Computed values

When Mo3 S2 Te6 W1 (Pmm2) is calculated with PBE0, the calculated largest eigenvalue gap in the neighborhood of the Fermi level is 1.663 eV and the calculated HOMO-LUMO energy gap ΔEHL is 1.663 eV.

When a Se substitutional on O (Se_O) (site 3 of 6) in delta′-SrSiO3 (P2_1/c) (on 1 of 24 sublattice sites) is calculated with RS-DDH, the calculated largest eigenvalue gap in the neighborhood of the Fermi level is 6.959 eV and the calculated HOMO-LUMO energy gap ΔEHL is 6.959 eV.

When CuSeO4 (P-1) is calculated with DFT (PBEsol) (remark: doubtful), the calculated largest eigenvalue gap in the neighborhood of the Fermi level is 0.815 eV.

When Cl substituting for C in CuBC4N4 (P-43m) (1 in 16) is calculated with HISS, the calculated largest eigenvalue gap in the neighborhood of the Fermi level is 3.708 eV, the calculated HOMO-LUMO energy gap ΔEHL is 3.708 eV, the M_tot per cell is 1 μB and the maximum atom-resolved spin moment is 0.587 μB.

We ran r2SCAN meta-GGA on a Bi substitutional on As (Bi_As) in Ag3 As1 S4 (Pmn2_1) (x_Bi = 12.5%) and found that its calculated largest eigenvalue gap in the neighborhood of the Fermi level is 0.400 eV and its calculated HOMO-LUMO energy gap ΔEHL is 0.400 eV.

We ran DD-r2SCANH on a neutral S vacancy in Cs2CoS2F (P-3m1) (24-atom cell) (remark: doubtful) and found that its calculated largest eigenvalue gap in the neighborhood of the Fermi level is 0.812 eV, its calculated HOMO-LUMO energy gap ΔEHL is 0.812 eV, its M_tot per cell is 2 μB and its maximum atom-resolved spin moment is 0.909 μB.

When FeGe5N6O3 (P1) (close pair) is calculated with HSE06 hybrid DFT, the calculated largest eigenvalue gap in the neighborhood of the Fermi level is 1.225 eV, the calculated HOMO-LUMO energy gap ΔEHL is 1.101 eV, the M_tot per cell is 8 μB, the maximum atom-resolved spin moment is 3.746 μB and the pair interaction energy (negative = attractive) is -0.406 eV.

When Ga1 S1 (C2/m) is calculated with HSE06+D3(BJ), the calculated largest eigenvalue gap in the neighborhood of the Fermi level is 2.751 eV and the calculated HOMO-LUMO energy gap ΔEHL is 2.751 eV. In the lab, Ga1 S1 (phase not stated) shows a band gap of 2.5 eV (indirect, bulk).

We ran mBEEF on the neutral H interstitial (H_i) in stillwellite-type SrBPO5 (24-atom supercell) and found that its calculated largest eigenvalue gap in the neighborhood of the Fermi level is 3.393 eV and its calculated HOMO-LUMO energy gap ΔEHL is 3.393 eV.

When an As substitutional on Se (As_Se) in Ag1 K2 Se4 V1 (Fddd) (on 1 of 16 sublattice sites) is calculated with HSE06 hybrid DFT, the calculated largest eigenvalue gap in the neighborhood of the Fermi level is 1.035 eV, the calculated HOMO-LUMO energy gap ΔEHL is 1.035 eV, the M_tot per cell is 1 μB and the maximum atom-resolved spin moment is 0.344 μB.

When Cd substituting for Y in SrYCuS3 (Cmcm) (1 in 6) is calculated with DFT-LDA, the calculated largest eigenvalue gap in the neighborhood of the Fermi level is 1.351 eV and the calculated HOMO-LUMO energy gap ΔEHL is 0.000 eV.

We ran DFT (PBEsol) on ilmenite-type NiTiO3 (remark: not the ground state) and found that its calculated largest eigenvalue gap in the neighborhood of the Fermi level is 0.797 eV and its calculated HOMO-LUMO energy gap ΔEHL is 0.797 eV.

We ran HSE06 hybrid DFT on the neutral Se vacancy (V_Se) in In2 Se4 Zn1 (P-42m) (28-atom supercell) and found that its calculated largest eigenvalue gap in the neighborhood of the Fermi level is 2.032 eV and its calculated HOMO-LUMO energy gap ΔEHL is 2.032 eV. In the lab, undoped In2 Se4 Zn1 (phase not stated) shows a band gap of 1.82 eV (single crystal, photoelectric measurements).

We ran MGGAC on MgCdZn4S6 (R3) and found that its calculated largest eigenvalue gap in the neighborhood of the Fermi level is 3.252 eV and its calculated HOMO-LUMO energy gap ΔEHL is 3.252 eV.

We ran HSE06+D3(BJ) on a Br substitutional on S (Br_S) (site 1 of 3) in Hf1 Pt2 S3 Se3 (P3m1) (on 1 of 12 sublattice sites) (remark: doubtful: the moment doesn't fit the electron count, so bands are partly filled on this k-mesh) and found that its calculated largest eigenvalue gap in the neighborhood of the Fermi level is 0.466 eV, its calculated HOMO-LUMO energy gap ΔEHL is 0.000 eV, its M_tot per cell is 0.500 μB and its maximum atom-resolved spin moment is 0.075 μB.

We ran HSE06 hybrid DFT on Te substituting for S in CdZnSSe (P-4m2) (1 in 8) and found that its calculated largest eigenvalue gap in the neighborhood of the Fermi level is 1.932 eV and its calculated HOMO-LUMO energy gap ΔEHL is 1.932 eV. In experiments on Cd0.5Zn0.5S0.5Se0.5 (wurtzite, P63mc), the band gap is 2.45 eV (film, 300 K, optical transmission).

When a neutral Ag-on-Al antisite (Ag_Al) (site 1 of 2) in Ag1 Al2 Li1 Se4 (I-4) (32-atom supercell) is calculated with HSE06 hybrid DFT, the calculated largest eigenvalue gap in the neighborhood of the Fermi level is 2.379 eV, the calculated HOMO-LUMO energy gap ΔEHL is 0.000 eV, the M_tot per cell is 2 μB and the maximum atom-resolved spin moment is 0.231 μB.

We ran r2SCAN0 on a Ge substitutional on Si (Ge_Si) in Ag2 Ba1 S1 Si1 Te3 (Cm) (on 1 of 4 sublattice sites) and found that its calculated largest eigenvalue gap in the neighborhood of the Fermi level is 2.100 eV and its calculated HOMO-LUMO energy gap ΔEHL is 2.100 eV.

When the neutral As vacancy (V_As) in As2 Ba1 Na4 (R-3m) (28-atom supercell) is calculated with HSE06 hybrid DFT, the calculated largest eigenvalue gap in the neighborhood of the Fermi level is 0.568 eV, the calculated HOMO-LUMO energy gap ΔEHL is 0.000 eV, the M_tot per cell is 1 μB and the maximum atom-resolved spin moment is 0.033 μB.

When Ag substituting for Cd (site 4 of 4) in Cd4ZnS5 (Cm) (1 in 12) is calculated with r2SCAN+D4, the calculated largest eigenvalue gap in the neighborhood of the Fermi level is 1.385 eV and the calculated HOMO-LUMO energy gap ΔEHL is 0.000 eV.

When WMoAs2Br2 (P3m1) is calculated with evGW0@r2SCAN, the calculated largest eigenvalue gap in the neighborhood of the Fermi level is 0.936 eV and the calculated HOMO-LUMO energy gap ΔEHL is 0.936 eV.

We ran r2SCAN meta-GGA on Re substituting for Mo (site 1 of 2) in Mo2RuSe4 (P-1) (1 in 8) and found that its calculated largest eigenvalue gap in the neighborhood of the Fermi level is 0.584 eV and its calculated HOMO-LUMO energy gap ΔEHL is 0.000 eV. When undoped Mo2RuSe4 (Chevrel phase, R-3) is measured, the band gap is 1.3 eV.

When a neutral Ca-on-Pb antisite in CaPb4S5 (I4/m) (40-atom cell) is calculated with DD-RSH-CAM, the calculated largest eigenvalue gap in the neighborhood of the Fermi level is 1.728 eV and the calculated HOMO-LUMO energy gap ΔEHL is 1.728 eV.

When the neutral Mg vacancy (V_Mg) (next to 3 Se and 1 Te) in Cd3 Mg1 Se2 Te2 (P3m1) (48-atom supercell) is calculated with DFT (PBEsol) (remark: doubtful: the moment doesn't fit the electron count, so bands are partly filled on this k-mesh), the calculated largest eigenvalue gap in the neighborhood of the Fermi level is 0.357 eV and the calculated HOMO-LUMO energy gap ΔEHL is 0.000 eV.